Computed values

compound & space group & case & functional & remark & result & measured \\
\hline
trigonal Si$_2$CGe & P3m1 & - & GGA-PBEsol & - & ΔE$_f$ 0.32 eV per atom & - \\
Al5GaN6 & P31m & (10-10) surface, 14.1 Å film & PBE+D3 & - & electron affinity (EA) 2.90 eV & - \\
CuAu-ordered In$_{0.5}$Al$_{0.5}$As & P$\bar{4}$m2 & - & GGA-PBE & - & calculated largest spacing between adjacent energy levels near the Fermi level 0.718 eV; calculated electronic gap between occupied and empty levels 0.718 eV & - \\
monoclinic ReMo$_2$S$_5$Se & Cm & - & PBE+D3(BJ) & - & mean atomic volume 17.5 Å³/atom & - \\
(11$\bar{2}$0) rhombohedral ordered AlP$_{0.75}$As$_{0.25}$ surface & R3m & d$_{slab}$ = 9.8 Å & HSE & - & VBM depth below vacuum 6.05 eV & - \\
sphalerite-type CdTe & - & - & GGA-PBEsol & - & average electron effective mass 0.04 m0 & electron mass = 0.1 m_e (zincblende, 300 K) \\
Ca3LaIn4 & I-4m2 & - & PET-OMat-S (machine-learned potential) & - & bulk modulus B 37 GPa & - \\
(11$\bar{2}$0) trigonal CuPtCo surface & P3m1 & d$_{slab}$ = 5.3 Å & GGA-PBEsol & - & surface energy σ 2.20 J/m² & - \\
(100) tetragonal Ni$_2$SrGe$_2$ surface & I4/mmm & d$_{slab}$ = 6.3 Å & GGA-PBEsol & - & E$_{vac}$ − E$_F$ 3.74 eV & - \\
trigonal SnTi$_2$Sr$_2$BaO$_9$ & P3m1 & - & r²SCAN & - & hole effective mass m$_h$* harmonically averaged over directions 1.140 m0 & - \\
triclinic ordered Sn$_{0.25}$Ge$_{0.375}$Si$_{0.375}$ & P1 & neutral vacancy on the Ge sublattice (V$_{\mathrm{Ge}}$) (next to 2 Ge and 2 Si), supercell of 32 atoms & GGA-PBEsol & - & avg. 1NN radial relaxation around the defect (+ outward, − inward) -0.582 angstrom; largest host-atom relaxation distance 2.060 angstrom & - \\
rhombohedral AlGaNP & R3m & - & DFT-LDA & - & DOS near E$_F$ (about ±0.2 eV) 0.153 states/eV per atom; mean carrier speed at the Fermi energy 5.259 10⁵ m/s & - \\
(101) rutile GeO$_2$ surface & P4$_2$/mnm & d$_{slab}$ = 9.7 Å & HSE06@PBE & - & electron affinity (EA) 5.52 eV & - \\
δ-GaSe & - & neutral vacancy on the Ga sublattice (V$_{\mathrm{Ga}}$) (site 3 of 4), supercell of 48 atoms & PBE+D3 & doubtful & total magnetization of the cell 0.046 μ_B; max. atomic spin moment m$_s$ 0.004 μ_B & - \\
(110) cubic double perovskite NbYBa$_2$O$_6$ surface & - & d$_{slab}$ = 12.0 Å & GGA-PBE & - & surface energy σ 1.16 J/m² & - \\
(10$\bar{1}$0) hexagonal NbTa$_2$P$_3$ surface & P$\bar{6}$2m & d$_{slab}$ = 9.9 Å & GGA-PBEsol & - & E$_{vac}$ − E$_F$ 4.23 eV & - \\
(100) tetragonal ordered MgS$_{0.6}$Te$_{0.4}$ surface & I$\bar{4}$m2 & d$_{slab}$ = 8.6 Å & GGA-PBEsol & - & surface energy σ 0.52 J/m² & - \\
InGaAs2 & Pmc21 & - & r²SCAN & doubtful: it includes the strain energy of another functional's geometry & ΔE$_f$ -0.40 eV per atom & - \\
(010) monoclinic ordered Mg$_{0.25}$Zn$_{0.75}$O surface & Cm & d$_{slab}$ = 8.1 Å & DFT-LDA & - & calculated E$_g$ (direct) 1.645 eV & Mg0.25Zn0.75O (alloy, P63mc): band gap = 3.83 eV (film, optical absorption) \\
rhombohedral Zr$_2$Hf$_2$CN$_3$ & R3m & N-site O (O$_{\mathrm{N}}$) (next to 3 Hf and 3 Zr), 8.33% O doping & GGA-PBE & - & a 3.254 angstrom; unit-cell edge length c 31.83 angstrom; average bond length at the dopant site (6 nearest neighbors) 2.358 angstrom; lattice volume change on a per-atom basis 0.135 % & - \\
(11$\bar{2}$0) trigonal ordered HgS$_{0.5}$Se$_{0.5}$ surface & P3m1 & d$_{slab}$ = 8.5 Å & GGA-PBEsol & - & surface energy σ 0.16 J/m² & - \\
trigonal ordered W$_{0.25}$Mo$_{0.75}$S$_{1.5}$Se$_{0.5}$ & P3m1 & - & PBE0@PBE & - & calculated largest spacing between adjacent energy levels near the Fermi level 1.471 eV; calculated electronic gap between occupied and empty levels 1.471 eV & - \\
AuAg & R-3m & neutral O interstitial, 32-atom cell & GGA-PBE & - & largest host-atom relaxation distance 0.316 angstrom & - \\
MnSe2 & Pa-3 & neutral H interstitial, 24-atom cell & r²SCAN & not the ground state & DOS near E$_F$ (about ±0.4 eV) 0.522 states/eV per atom; degree of spin polarisation around E$_F$ -9.24 %; total magnetization of the cell 22.41 μ_B; max. atomic spin moment m$_s$ 3.191 μ_B & - \\